Calculated properties

rock-salt CrN by DFT (PBE) (remark: not the ground state) → elastic stiffness coefficient c12 119.5 GPa, elastic stiffness coefficient c44 88.92 GPa, largest on-site spin moment 2.168 Bohr magnetons, Poisson's ratio from the Hill-averaged bulk and shear moduli 0.285, isotropic aggregate VP 7.394 km s⁻¹, polycrystalline transverse sound velocity 4.056 km s⁻¹ [lab value: ordered moment = 2.4 μB (for Cr, in the orthorhombic phase below the Néel point, by neutron diffraction); CrN (Fm-3m): Poisson's ratio = 0.22 (film)]
BeZnSeTe in Pmm2, orthorhombic, biaxially strained by +3.6% in the (100) plane, cell otherwise fixed by GW (G₀W₀@PBE) → computed bandgap 2.06 eV
CsFeV2O7 in P2/c, monoclinic by DFT (r2SCAN) → net magnetization 0.00 μB per atom
ZrPdSi2 in Pmn21 by revTPSS → density of electronic states g(E) within roughly 0.2 eV on either side of the Fermi level 0.267 states/eV per atom
ordered Ga1.5In1.5N2As in Cm, monoclinic by DFT (PBE) → V/N 17.5 Å³/atom
Co in Fm-3m, cubic by DFT (PBE) (remark: doubtful) → DOS spin polarization near EF -72.69 %
Pb2SeTe in P4/mmm, +1.5% uniaxial strain along [110], other dimensions held by DFT (PBE) → computed bandgap 0.29 eV [lab value: unstrained PbSe0.5Te0.5 (alloy, Fm-3m): band gap = 0.3 eV (300 K, optical gap)]
Cs2TlMnF6 in Fm-3m by DFT (PBEsol) → density of electronic states g(E) within roughly 0.2 eV on either side of the Fermi level 0.369 states/eV per atom, DOS spin polarization near EF 100 %, largest on-site spin moment 3.915 Bohr magnetons
HgBiO2 in C2/m by PBE+D3(BJ) → formation energy from the elements -0.79 eV atom⁻¹
ordered PbTe0.5S0.5 in P4/mmm, tetragonal, +1.8% shear, axes [110] and [001] by DFT (PBE) → strain-induced change in total energy 0.484 meV/atom, shear component of the stress tensor 0.275 GPa
Bi2FeAlO6 in R3, rhombohedral by DFT (PBE) → largest on-site spin moment 3.931 Bohr magnetons
InSbI6 in R3, rhombohedral by vdW-DF-cx → computed bandgap 1.34 eV
ordered CaMg0.5Zn1.5O3 in R3, rhombohedral, under biaxial strain of -2% in the (0001) plane by DFT (PBEsol) → harmonic average of the effective mass of holes over crystal directions 1.974 mₑ
GaAlP2 in P3m1, -3% uniaxial strain along [11-20] by DFT (PBEsol) → lowest optical-branch frequency at the BZ center (negative for an imaginary mode) 84.34 1/cm, orientationally averaged electronic relative permittivity εr,∞ 9.441, mean long-wavelength refractive index 3.073
ordered GeZr0.5Ti0.5O3 in P4mm, tetragonal by DFT-LDA → formation energy from the elements -2.48 eV atom⁻¹
HfZr2N3 in P-3m1, trigonal, uniaxial strain ε = +2.4% along [11-20] by PET-OMAD-S (machine-learned potential) → strain-induced change in total energy 6.042 meV/atom, σ_uniaxial (tensile > 0) 6.891 GPa
InFe3O6 in R3, rhombohedral, under biaxial strain of +1% in the (0001) plane by DFT (PBEsol) → net magnetization 0.50 μB per atom
NbWC in P3m1, -1% uniaxial strain along [11-20] by DFT (r2SCAN) → density of electronic states g(E) within roughly 0.2 eV on either side of the Fermi level 0.347 states/eV per atom, ⟨vF⟩ 6.662 10⁵ m/s
BN in P6_3/mmc, hexagonal, biaxially strained by +1% in the (0001) plane, cell otherwise fixed by DFT-LDA (remark: doubtful) → harmonic average of the effective mass of holes over crystal directions 1.099 mₑ
MoRh in P4/mmm, tetragonal by MACE-MPA-0 (machine-learned potential) → K0 290 GPa
defect chalcopyrite HgGa2S4 in I-4 by DFT (PBE) → computed direct band gap 1.777 eV [lab value: smallest direct gap = 2.85 eV (single crystal, 300 K, approximate, onset of direct transitions, Schottky barrier photosensitivity spectrum)]
CsPbBr2I in Pmmm, orthorhombic by DFT-LDA (remark: doubtful: it includes the strain energy of another functional's geometry) → formation energy from the elements -1.37 eV atom⁻¹
alpha-AlF3 in R-3c, rhombohedral by DFT (PBEsol) → computed bandgap 7.44 eV [lab value: band gap = 11.0 eV (approximate value)]
Mo3Se5S, isolated sheet, strained +1.5% along both in-plane axes by DFT (PBE) (remark: doubtful) → E_vac − E_VBM 5.60 eV